compound, space group, system, functional, remark, result, experiment
ZrTi2N3, P-3m1, -1.5% biaxial strain in the (0001) plane, DFT-PBE, -, "near-Fermi-level density of states (DOS, window half-width ≈ 0.2 eV) 0.353 states/eV per atom", -
Li2TaOsO6, "R3, rhombohedral", under biaxial strain of +1.2% in the (0001) plane, DFT-PBE, -, a 5.232 Å; unit-cell parameter c 13.59 Å; density ρ 7.436 g cm⁻³; avg. NN distance r_NN 1.986 Å; shortest bond length from Li to its first coordination sphere 2.045 Å; distance from lithium to the furthest atom in its first coordination sphere 2.051 Å, -
Hf4Zr3N7, "R-3m, rhombohedral", uniaxial strain ε = +0.5% along [0001], DFT-PBEsol, -, V/N 11.6 Å³ per atom, -
HgCdZnTe3, "P3m1, trigonal", -, PBE+D3(BJ), -, V/N 33.0 Å³ per atom, -
Y3C2Br, "P-3m1, trigonal", under biaxial strain of +0.75% in the (0001) plane, DFT (LDA), without LO-TO splitting, top zone-centre optical mode 541 cm-1, -
Zr2CN, "P3m1, trigonal", -, PW91, -, "near-Fermi-level density of states (DOS, window half-width ≈ 0.4 eV) 0.243 states/eV per atom", -
InGa2Al2P5, "R3m, rhombohedral", under biaxial strain of -3% in the (11-20) plane, DFT-PBE, -, V/N 21.2 Å³ per atom, -
hafnium dioxide, "P42/nmc, tetragonal", -, DFT-PBEsol, -, ΔE (vs. P21/c phase) 41.97 meV atom⁻¹, -
boron phosphide, "R-3m, rhombohedral", -, GFN1-xTB (tight binding), -, V/N 12.1 Å³ per atom, BP (F-43m): volume = 11.68 Å³/atom (diffraction)
EuPtBi, "P-6m2, hexagonal", under 2 GPa pressure, DFT-PBEsol, -, magnetic moment 2.26 μ_B/atom, -
CsGeI2Br, "P4/mmm, tetragonal", -, PET-MAD-S 1.6 (machine-learned potential), -, elastic stiffness c44 9.93 GPa; Poisson's ratio (Voigt–Reuss–Hill average) 0.260; polycrystalline longitudinal sound velocity 2.824 km/s; shear sound speed (polycrystalline) 1.609 km/s; Debye temperature from elastic wave velocities 156.8 K, -
YInGa2Al2P6, Cm, "-2.4% biaxial strain in the (010) plane, other dimensions held", DFT-PBEsol, -, energy difference ΔE with respect to the unstrained lattice 14.78 meV atom⁻¹; average of the two in-plane principal stresses (tension taken as positive) -4.430 GPa, -
ZnTiCS, "R3m, rhombohedral", -, DFT-PBE, -, formation energy from the elements -0.15 eV/atom, -
Co2SiO5, "Cmc21, orthorhombic", -, DFT-r2SCAN, -, largest local magnetic moment (spin contribution) 2.770 Bohr magnetons, -
LuMnNi4In2, R-3m, "+1.6% biaxial strain in the (0001) plane, other dimensions held", DFT-PBE, -, avg. NN distance r_NN 2.613 Å; shortest bond length from Ni to its first coordination sphere 2.540 Å; distance from nickel to the furthest atom in its first coordination sphere 3.108 Å, -
CaZn2Sb2, "P-3m1, trigonal", under 2 GPa pressure, DFT-PBE, -, V/N 25.1 Å³ per atom, CaZn2Sb2 (P-3m1) at ambient pressure: volume = 25.50 Å³/atom (diffraction)